When PdCoMn₄Ta₆ (space group I4/mmm, tetragonal) is calculated with DFT-PBEsol (remark: without LO-TO splitting), the ω_max(Γ) is 290 cm^-1.

When GeSi4C5 (space group Imm2) is calculated with DFT-r2SCAN (remark: without LO-TO splitting), the ω_max(Γ) is 895 cm^-1.

We ran PET-OMAD-S (machine-learned potential) on Ti₂Hf₂O (space group P4/mmm, tetragonal) (remark: without LO-TO splitting) and found that its ω_max(Γ) is 496 cm^-1.

We ran DFT-PBEsol on PbTl₂GeBr₆ (space group R3, rhombohedral) (remark: without LO-TO splitting) and found that its ω_max(Γ) is 154 cm^-1.

We ran DFT-PBEsol on AlYSc₂N₄ (space group P4mm, tetragonal) (constrained to the Sc₂InAlN₄ lattice) (remark: without LO-TO splitting) and found that its ω_max(Γ) is 788 cm^-1.

We ran DFT-PBEsol on InAlO₂ (space group I4mm, tetragonal) (remark: without LO-TO splitting) and found that its ω_max(Γ) is 619 cm^-1.

When zinc-blende InSb (space group F-43m) (+3.6% uniaxial strain along [110], other dimensions held) is calculated with GAM (remark: without LO-TO splitting), the ω_max(Γ) is 150 cm^-1. In experiments on unstrained InSb (F-43m), the highest zone-centre phonon is 179.5 cm⁻¹ (300 K, THz-TDS and far-FTIR reflectivity).

We ran DFT-PBEsol on PdRh₂Mg₆ (space group P3̄m1, trigonal) (remark: without LO-TO splitting) and found that its ω_max(Γ) is 332 cm^-1.

We ran DFT-HSE06 on CrTa₃ (space group P4/mmm, tetragonal) (remark: without LO-TO splitting) and found that its ω_max(Γ) is 275 cm^-1.

When IrPbCsH₆ (space group P3m1, trigonal) is calculated with DFT-r2SCAN (remark: without LO-TO splitting), the ω_max(Γ) is 2068 cm^-1.

When In₈P₇As (space group R3m, rhombohedral) is calculated with DFT-PBEsol (remark: without LO-TO splitting), the ω_max(Γ) is 329 cm^-1.

We ran DFT-r2SCAN on SrLiIn4Pd2 (space group Immm) (remark: without LO-TO splitting) and found that its ω_max(Γ) is 435 cm^-1.